[optB86b-vdW] CoGa₃ (P4₂/mnm, No. 136): unit-cell edge length a = 6.224 Å, lattice parameter c = 6.430 Å; vs lab value: a = 6.23, c = 6.431 Å
[PET-OMat, harmonic, on a structure that the potential relaxed and DFT didn't] tetragonal BiOCl (P4/nmm) (remark: without LO-TO splitting): highest Γ-point phonon frequency = 480 cm-1
[QSGW with the vertex] BiO(IO₃) (Pca2₁, No. 29), geometry from r2SCAN plus rVV10 nonlocal correlation: calculated VBM–CBM gap = 4.48 eV; vs lab value: optical gap 3.2 eV (powder, indirect, hydrothermal 24 h, 30 nm crystallites, diffuse reflectance Tauc plot)
[HSE06, corrected for spin-orbit coupling] CsCl-type TlBr (Pm-3m): calculated VBM–CBM gap = 2.11 eV; vs lab value: band gap 2.66 eV (CsCl structure, 4.2 K, indirect, X6+ to R6-)
[HSE] sphalerite-type CuF: E_f = -1.03 eV atom⁻¹
[DFT-LDA] rhombohedral Ni₃S₂: longitudinal sound speed = 6.31 km/s, transverse elastic wave velocity = 3.26 km/s, Debye characteristic temperature = 468 K
[HSE] NaLiHSiB3O8 (P21/c): calculated VBM–CBM gap = 7.12 eV
[r²SCAN] TbB₄ (P4/mbm, No. 127): atomic volume = 10.2 Å³/atom; vs lab value: volume 10.22 Å³/atom (diffraction)
[GGA-PBE] GaF3 (R-3c): unit-cell edge length a = 5.125 Å, lattice parameter c = 13.255 Å; vs lab value: a = 5.012, c = 12.99 Å (293 K, diffraction)
[optB86b-vdW] orthorhombic SiS₂: E_f = -0.66 eV atom⁻¹; vs lab value: formation enthalpy -250 kJ/mol (298 K, thermochemical tables)
[HSEsol] chalcopyrite CuGaS₂ (I4̄2d, No. 122): atomic volume = 18.3 Å³/atom; vs lab value: volume 18.72 Å³/atom (diffraction)
[AM05] La₅Ge₃ (P6₃/mcm, No. 193): spin magnetic moment of La = 0.00 Bohr magnetons
[r2SCAN+U with independent particles and HSE06's gap] T′-Nd2CuO4 (I4/mmm), on the r2SCAN+U structure: ion-clamped dielectric constant = 4.66
[r²SCAN] Bi₃(TeO₆)(BO₃) (P6₃, No. 173): atomic volume = 14.1 Å³/atom; vs lab value: volume 13.97 Å³/atom (293 K, diffraction)
[HSEsol] L12 ThRh₃: net magnetization = 0.00 Bohr magnetons per atom
[revPBE] chalcopyrite AgGaS2 (I-42d): ε(0) = 10.7; vs lab value: static permittivity 8.37 (chalcopyrite)